[DFT-r2SCAN] Mn2CoAl (P4_2/mnm, No. 136): highest magnetic moment on any atom = 3.47 μB, net magnetization = 0.00 T, abs((N_↑ − N_↓)/(N_↑ + N_↓)) at EF = 0.00 %, energetic preference for ferromagnetism over the lowest-lying alternative ordering = -160 meV per magnetic atom [expt.: Mn2CoAl (F-43m): saturation moment per atom 0.5 μB (polycrystal, 5 K, SQUID magnetometry)]
[DFT-r2SCAN] MgGaCl3 (01-12) (R-3c, No. 167) (remark: perhaps lowered by a distortion): specific surface energy = 0.2 J m⁻²
[DFT-r2SCAN] MnSi (P4/mmm, No. 123): heat of formation = -0.2 eV atom⁻¹ [expt.: MnSi (P213): formation enthalpy -14.48 kcal/mol (298 K)]
[LAK] RbK2P (Fm-3m, No. 225): volume per atom = 31 Å³ per atom